{"formula": "Pb₂Si₃C₅", "sg": "R3m, no. 160", "xc": "TPSS", "remark": "doubtful: it includes the strain energy of another functional's geometry", "energy of formation [eV/atom]": 0.65}
{"formula": "Nb₂CN", "sg": "P3m1, no. 156", "xc": "DFT (PBE)", "resistivity times mean free path, ρλ (in the basal plane) [10⁻¹⁶ Ω m²]": 14.45, "resistivity times mean free path, ρλ (along c) [10⁻¹⁶ Ω m²]": 5.109}
{"formula": "CuIn2SbS2", "sg": "I-4m2", "xc": "PBE+D3(BJ)", "volume [Å³/atom]": 25.4}
{"formula": "Sc₈AlInN₁₀", "sg": "R-3m, no. 166", "xc": "hybrid DFT (HSE06)", "calculated band gap [eV]": 1.18}
{"formula": "Co₂ZnO₃", "sg": "C2/m, no. 12", "case": "ferromagnetic order", "xc": "DFT (PBEsol)", "net moment [μB/atom]": 1.00}
{"formula": "ordered Hf₀.₇₅Zr₀.₂₅N", "sg": "P2/m, no. 10", "xc": "PET-OMAD-S (machine-learned potential)", "volume [Å³/atom]": 11.5}
{"formula": "ordered NaCl₀.₆Br₀.₄", "sg": "Immm, no. 71", "xc": "PET-OMat-S (machine-learned potential)", "remark": "without LO-TO splitting", "top optical phonon [cm-1]": 204}
{"formula": "CoCuAl2", "sg": "P-6m2", "xc": "rSCAN", "net moment [μB/atom]": 0.27}
{"formula": "Ga₂SbI", "sg": "P-6m2, no. 187", "xc": "rev-vdW-DF2", "density of states within about 0.2 eV of the Fermi level [states/eV per atom]": 0.422}
{"formula": "fct CoPt", "xc": "MACE-MPA-0 (machine-learned potential)", "shear modulus (Hill average) [GPa]": 111.9, "Young's modulus (Hill average) [GPa]": 290.0, "elastic constant C11 [GPa]": 439.6, "elastic constant C12 [GPa]": 111.0, "elastic constant C13 [GPa]": 183.7, "elastic constant C33 [GPa]": 307.8, "experiment": "CoPt (phase not stated): Young's modulus 196.13 GPa (tempered after quenching, partly ordered)"}
{"formula": "Zn₂SnGeO₆", "sg": "R3, no. 146", "case": "+1.5% biaxial strain parallel to (0001)", "xc": "DFT-LDA", "hole mass (harmonic mean over directions) [m_e]": 3.452, "mean in-plane stress, positive in tension [GPa]": 6.206}
{"formula": "HgMgSeTe", "sg": "R3m", "case": "+6.75% shear strain between [11-20] and [0001]", "xc": "PBE0@PBE", "calculated band gap [eV]": 1.61}
{"formula": "K₂NiCrF₇", "sg": "Imma, no. 74", "xc": "DFT (r2SCAN)", "net moment [μB/atom]": 0.46}
{"formula": "Cu2PbSnTe5", "sg": "P3m1", "xc": "rev-vdW-DF2", "lattice constant a [Å]": 4.129, "lattice constant c [Å]": 16.75, "density [g/cm³]": 7.325, "mean distance to the nearest neighbour [Å]": 2.823}
{"formula": "ordered Hg₀.₅Zn₀.₅Te", "sg": "R3m, no. 160", "xc": "MACE-MPA-0 (machine-learned potential)", "volume [Å³/atom]": 33.3}
{"formula": "2H-silicon carbide", "sg": "P6₃mc, no. 186", "case": "-2% biaxial strain parallel to (0001)", "xc": "DFT (r2SCAN)", "energy relative to the unstrained cell [meV/atom]": 17.99, "mean in-plane stress, positive in tension [GPa]": -13.67}
{"formula": "TaCl₂I₂", "sg": "Immm, no. 71", "case": "+2.25% shear deformation between [010] and [100]", "xc": "PBE0@PBE", "calculated smallest direct gap [eV]": 2.637}
{"formula": "CrFeO3", "sg": "R-3", "xc": "DFT (PBE)", "lattice constant a [Å]": 5.028, "lattice constant c [Å]": 13.73, "density [g/cm³]": 5.166, "mean distance to the nearest neighbour [Å]": 1.941, "experiment": "CrFeO3 (R-3c): density 5 g/cm³"}
{"formula": "alpha-silicon nitride", "case": "-0.5% biaxial strain parallel to (11-20)", "xc": "DFT (PBEsol)", "calculated band gap [eV]": 4.49, "experiment": "unstrained Si3N4 (P31c): optical gap 5.6 eV (powder, diffuse reflectance edge)"}
{"formula": "spinel CdAl2O4", "sg": "Fd-3m", "xc": "DFT (PBE)", "remark": "without LO-TO splitting", "top optical phonon [cm-1]": 748}
{"formula": "Cr₂Ni₃B₆", "sg": "Amm2, no. 38", "xc": "DFT (PBE)", "lattice constant a [Å]": 2.946, "lattice constant b [Å]": 2.958, "lattice constant c [Å]": 20.07}
{"formula": "cubic CsPbBr3", "sg": "Pm-3m", "case": "+2% biaxial strain in the (111) plane", "xc": "WC", "calculated band gap [eV]": 1.64}
{"formula": "Si2GeSn", "sg": "P3m1", "case": "-1.5% uniaxial strain along [1-100]", "xc": "DFT (PBEsol)", "lowest optical phonon at the zone centre (negative if imaginary) [cm⁻¹]": 57.01}
{"formula": "ordered AlTe₀.₅Se₀.₅", "sg": "R3m, no. 160", "xc": "PET-OMat-S+D3(BJ) (machine-learned potential)", "volume [Å³/atom]": 27.4}
{"formula": "SnGeSi₂O₈", "sg": "Imm2, no. 44", "case": "+1.5% uniaxial deformation along [010]", "xc": "rigid-ion Morse (force field)", "volume [Å³/atom]": 9.6}
{"formula": "W₃TaGe₂Si₆", "sg": "C2/m, no. 12", "xc": "DFT (PBE)", "density [g/cm³]": 10.07, "mean distance to the nearest neighbour [Å]": 2.652, "lattice constant a [Å]": 8.680, "lattice constant b [Å]": 3.273, "lattice constant c [Å]": 12.71, "β of the conventional cell [°]": 107.1}
{"formula": "Hf₂Ti₂AlN₃", "sg": "P6₃/mmc, no. 194", "case": "-2% biaxial strain parallel to (0001)", "xc": "PET-MAD-S 1.6 (machine-learned potential)", "volume [Å³/atom]": 12.2}
{"formula": "Cd2GeSiO6", "sg": "R3", "case": "+1.6% uniaxial strain along [0001]", "xc": "DFT (PBEsol)", "static permittivity": 13.7}
{"formula": "MgZnO2", "sg": "P4/mmm", "case": "-0.75% biaxial strain in the (001) plane", "xc": "DFT (PBEsol)", "static permittivity": 15.7}
{"formula": "TaVCSi", "sg": "R3m, no. 160", "case": "at 15 GPa", "xc": "DFT (PBE)", "volume [Å³/atom]": 12.1}
{"formula": "rock-salt terbium nitride", "case": "+1.6% uniaxial deformation along [111], cell otherwise fixed", "xc": "DFT (PBEsol)", "mean Fermi velocity [10⁵ m/s]": 0.651, "largest spin moment on one atom [μB]": 6.014, "experiment": "unstrained TbN (Fm-3m): ordered moment 7 μB (powder, for Tb, neutron diffraction)"}
{"formula": "InGaSe2", "sg": "R3m", "case": "+1% biaxial strain in the (0001) plane", "xc": "PBE+D3(BJ)", "calculated band gap [eV]": 0.18}